Calculated properties

1. Ti2GeSi3 (#25): r2SCAN+SOC mean atomic volume 14 Å3/atom
2. Ta2Ca2O7 (#63), at 20 GPa: r²SCAN mean atomic volume 12 Å3/atom [expt.: Ta2Ca2O7 (Fd-3m) at ambient pressure: volume 12.67 Å³/atom (diffraction)]
3. VW2Si2C5 (#156): r2SCAN+SOC mean atomic volume 12 Å3/atom
4. CaHOF (#160), +0.8% biaxial strain in the (0001) plane: WC mean atomic volume 14 Å3/atom
5. IrKS2 (#160), -1.5% uniaxial strain along [0001]: r²SCAN mean atomic volume 20 Å3/atom
6. SnMnLi2Se4 (#82), -1.5% biaxial strain in the (001) plane: SevenNet-l3i5 (machine-learned potential) mean atomic volume 26 Å3/atom
7. HfMo2CN2 (I4mm): optPBE-vdW mean atomic volume 11 Å3/atom
8. AlZnAgTe3 (#8): GGA-PBEsol mean atomic volume 29 Å3/atom
9. Sr3SiO (Imma): r²SCAN mean atomic volume 26 Å3/atom [expt.: Sr3SiO (Pnma): volume 25.54 Å³/atom (diffraction)]
10. Mo2ZrO8 (#31): r²SCAN mean atomic volume 18 Å3/atom [expt.: volume 17.87 Å³/atom (diffraction)]
11. PdRb2H6 (#225), -0.8% uniaxial strain along [110]: GGA-PBEsol mean atomic volume 17 Å3/atom
12. AlLi2BSe4 (#82): r²SCAN mean atomic volume 21 Å3/atom
13. Cu2CdSiSe4 (I-42m): PET-OMat-S+D3(BJ) (machine-learned potential) mean atomic volume 22 Å3/atom
14. TaCsOBr3Cl (#1): GGA-PBEsol mean atomic volume 29 Å3/atom
15. Cu3SrSi2 (#191): r²SCAN mean atomic volume 16 Å3/atom
16. NiZr2Sb (#38): r²SCAN mean atomic volume 20 Å3/atom
17. Ti5Si (#65): LDA (remark: doubtful: it relaxed to a cell whose proportions differ from the given one's by over 8%) mean atomic volume 15 Å3/atom
18. GaFe7 (#139), +1.5% biaxial strain in the (110) plane: r²SCAN mean atomic volume 12 Å3/atom
19. Pb3Mg2S5 (#166), -1% uniaxial strain along [1-100]: LDA mean atomic volume 22 Å3/atom
20. Sn2ZrS3Se3 (#156), +0.5% biaxial strain in the (0001) plane: LDA mean atomic volume 23 Å3/atom
21. Ta2W3Ti2 (R-3m): GGA-PBEsol mean atomic volume 16 Å3/atom
22. TaPb2O4 (#139), at 2 GPa: r²SCAN mean atomic volume 15 Å3/atom
23. Al6Cu (#12): HSE06 mean atomic volume 16 Å3/atom
24. Cu2Au3 (#71): HSE12 mean atomic volume 15 Å3/atom
25. Li2NaN9 (#12): GGA-PBEsol mean atomic volume 12 Å3/atom
26. Cu2CdO3 (#59): optB88-vdW mean atomic volume 12 Å3/atom
27. In4SbAs3 (#221): SCAN+rVV10 mean atomic volume 24 Å3/atom
28. Rb2LaYTe4 (P2/m): LDA mean atomic volume 36 Å3/atom
29. LaLi3P2 (#164): r²SCAN mean atomic volume 18 Å3/atom
30. Li (#229): GGA-PBEsol mean atomic volume 20 Å3/atom [expt.: volume 21.61 Å³/atom (293 K, diffraction)]
31. CuAl2-type FeGe2: PET-OMat-S (machine-learned potential) mean atomic volume 15 Å3/atom
32. NaBO2 (#122): PET-MAD-S 1.6 (machine-learned potential) mean atomic volume 8 Å3/atom [expt.: NaBO2 (R-3c): volume 11.08 Å³/atom (diffraction)]